Simulation summary

| Compound | Symmetry | Case | Functional | Remark | Result | experiment |
|---|---|---|---|---|---|---|
| orthorhombic FeTeSe | Pmn2_1, no. 31 | - | Meep, on r2SCAN+rVV10 with the gap of HSE06 | - | extinction ratio of the wire grid at 365 nm 45.9 dB; 365 nm transmittance as a wire-grid polarizer 61 % | - |
| LiPt2Al4 | P4/mmm | - | r²SCAN | - | magnetization M 0.00 μB/atom | - |
| tetragonal CsAsTe | P-42_1c, no. 114 | (302) surface plane | r2SCAN+rVV10 | perhaps lowered by a distortion | surface formation energy 0.24 J m⁻² | - |
| orthorhombic Mn2GeTe4 | Pnma, no. 62 | - | r²SCAN | - | magnetization M 0.00 μB/atom | - |
| orthorhombic Rh4BeSi2 | Pnma, no. 62 | - | r²SCAN | - | compression modulus 235 GPa | - |
| rhombohedral ScZrGeTe | R3m, no. 160 | spin-orbit: if heavy | Ziman's formula (on r2SCAN's electron-phonon coupling, with PBEsol's spin-orbit correction) | - | phonon-limited TCR at 300 K (r2SCAN, including any SOC correction) 0.360 % per K | - |
| Th4Fe3H22 | P-43m | - | r²SCAN | - | magnetization M 0.00 μB/atom | - |
| orthorhombic LiSi3B | Pnma, no. 62 | - | r²SCAN | - | compression modulus 93 GPa | - |
| Ba2AlTaO6 | Fm-3m | temperature: 300, grain: 20 | r²SCAN | - | c-axis κ_lat at 300 K from first-principles Boltzmann transport (r²SCAN) 8.94 W/m-K | - |
| tetragonal aluminum tantalate (AlTaO4) | I4_1md, no. 109 | - | HSE06 | - | atomic volume 10.3 Å3/atom | AlTaO4 (C2/m): volume = 11.73 Å³/atom (diffraction) |
| rhombohedral Rb3LiCl4 | R-3c, no. 167 | - | r2SCAN+rVV10 | - | D_calc 2.71 g/cm³; energy above the convex hull of competing phases 24 meV per atom; energy of cohesion 3.39 eV/atom | - |
| monoclinic Na2MgMnF6 | P2_1/c, no. 14 | - | r2SCAN+U | - | lowest optic-mode frequency ω_opt,min 69 cm⁻¹ | - |
| tetragonal Mg5Al16O3 | I4/mmm, no. 139 | - | PBEsol | - | magnetization M 0.00 μB/atom | - |
| orthorhombic KCuSc2Te4 | Cmcm, no. 63 | - | HSE06 | - | formation energy per atom -1.18 eV/atom | - |
| tetragonal ScHfN2 | P4/nmm, no. 129 | - | r²SCAN | - | atomic volume 11.4 Å3/atom | - |
| orthorhombic WReO4 | P2_12_12, no. 18 | - | r2SCAN+U with the gap of HSE06, with independent particles | - | film extinction coefficient at 365 nm 1.57; refractive index n of the film at 365 nm 3.08 | - |
| monoclinic LiSrCuSiS4 | Pc, no. 7 | (101) surface plane | r²SCAN | - | surface formation energy 0.49 J m⁻² | - |
| Pt2Ga2O7 | C2/m | temperature: 300 | Boltzmann equation in the hybrid HSE06 | - | direction-averaged lattice thermal conductivity κ_lat at 300 K from the HSE06 phonon BTE 23.20 W/m-K; phonon thermal conductivity κph at 300 K in the direction of poorest heat conduction, calculated with HSE06 3.67 W/m-K; ratio of the largest to the smallest principal lattice thermal conductivity at 300 K calculated with the HSE06 hybrid functional 13.8; HSE06 average phonon linewidth-to-frequency ratio at 300 K 0.9 %; HSE06 BTE fraction of phonon thermal conductivity arising from intermode tunneling at 300 K 1.27 % | - |
| AgMgBeAlTe4 | I-4 | (103) surface | r²SCAN | - | surface formation energy 0.41 J m⁻² | - |
| tetragonal Ti5CN4 | I4/m, no. 87 | spin-orbit: if heavy | linear response in r2SCAN | - | electron-phonon mass enhancement parameter λ 0.60 | - |
| rhombohedral YAlH6 | R-3m, no. 166 | - | evGW0 | - | theoretical band gap Eg 4.12 eV | - |
| orthorhombic CaYZn4 | Immm, no. 71 | - | r²SCAN | - | formation energy per atom -0.37 eV/atom | - |
| cubic ReFe3Si4 | Im-3m, no. 229 | - | r²SCAN | - | atomic volume 11.1 Å3/atom | - |
| Sr2TiO3 | Immm | - | r²SCAN | - | D_calc 4.91 g/cm³; energy above the convex hull of competing phases 23 meV per atom; energy of cohesion 5.73 eV/atom; density of states at the Fermi energy 0.13 per eV per atom | - |
| orthorhombic LaNb3O8 | Pmma, no. 51 | wavelength: 633, thickness: 10 | r²SCAN | - | polarization-dependent reflectance difference (633 nm) 29 points; volume-normalized absorption cross-section of a small spherical particle in water, averaged over λ = 400–700 nm 7.7 μm² per μm³; volume-normalized absorption cross-section of a small spherical particle in water, averaged over λ = 700–1350 nm 24.8 μm² per μm³; average interband ε2 from 800 to 2500 nm 11.1 | - |
| ZnAlSbTe | R3m | - | HSE06 | - | theoretical direct gap Eg^dir 2.00 eV; D_calc 4.86 g/cm³; energy above the convex hull of competing phases 11 meV per atom | - |
| orthorhombic BeGa2O4 | Pnma, no. 62 | - | HSE06 | - | formation energy per atom -2.21 eV/atom | - |
| orthorhombic TlCuZrSe3 | Cmcm, no. 63 | - | r²SCAN | - | magnetization M 0.00 μB/atom | - |
| orthorhombic TaW5 | Cmmm, no. 65 | - | r²SCAN | - | theoretical band gap Eg 0.00 eV | - |
| rhombohedral AgScTe2 | R3m, no. 160 | - | HSE06 | - | formation energy per atom -0.98 eV/atom | - |
| tetragonal NbSiSe | P4/nmm, no. 129 | - | r2SCAN, from the optical spectrum | - | Drude plasma frequency 3.72 eV | - |
| Na2BiSbSe4 | P21/c | - | r²SCAN | - | D_calc 5.38 g/cm³; energy of cohesion 2.93 eV/atom | - |